| Crystal | Space group | System | Theory | Result | observed |
|---|---|---|---|---|---|
| MoCo2Ni | Pmm2 | - | PET-OMat-S (machine-learned potential) | formation enthalpy 0.1 eV/atom | - |
| CaHgBi | P6̄2m | - | GGA-PBEsol | formation enthalpy -0.5 eV/atom | - |
| YScSb₄ | Amm2 | at a pressure of 0.5 GPa | GGA-PBE | average DOS within approximately ±0.2 eV of the Fermi level 0.541 states/eV per atom | - |
| delta-GaSe | P63mc | +2.4% biaxial strain in the (0001) plane, other dimensions held | PBE+D3(BJ) | mean NN distance 2.478 Å; smallest first-neighbour distance of selenium 2.503 Å; distance from Se to its farthest first-shell neighbor 2.504 Å | - |
| δ2-molybdenum mononitride | - | [11̄00] axis strained by +1.5%, remaining dimensions unchanged | GGA-PBEsol | mean NN distance 2.165 Å; smallest first-neighbour distance of molybdenum 2.165 Å; distance from Mo to its farthest first-shell neighbor 2.168 Å | - |
| TiSiC₂ | P3m1 | - | GGA-PBEsol | calculated lowest direct bandgap 1.307 eV | - |
| TlNaF2 | R-3m | - | WC | calculated energy band gap 2.5 eV | - |
| h-boron nitride | - | - | HSE06 | calculated lowest direct bandgap 4.811 eV | BN (hexagonal layered, P63/mmc): smallest direct gap 6.36 eV (film, 300 K, photocurrent excitation spectroscopy) |
| zinc-blende boron phosphide | - | - | GGA-PBE | volume 12 A^3/atom | volume 11.77 Å³/atom (diffraction) |
| lead zirconium oxide | Amm2 | +1.5% (100) biaxial strain | PET-MAD-S 1.6 (machine-learned potential) | strain-induced change in total energy 4.782 meV/atom; mean in-plane stress σ∥ (positive = tensile) 3.304 GPa | - |
| cubic cesium lead tribromide | - | +3.6% [001]/[110] shear strain | GGA-PBE | strain-induced change in total energy 0.720 meV/atom; shear stress 0.155 GPa | - |
| PtAl₃ | Cmmm | - | GGA-PBEsol | ρ_calc 7.629 g cm⁻³; mean NN distance 2.651 Å; length of lattice vector a 5.302 Å; lattice parameter b 7.684 Å; unit-cell parameter c 2.949 Å; mean Pt-site bond distance (CN = 12) 2.774 Å | - |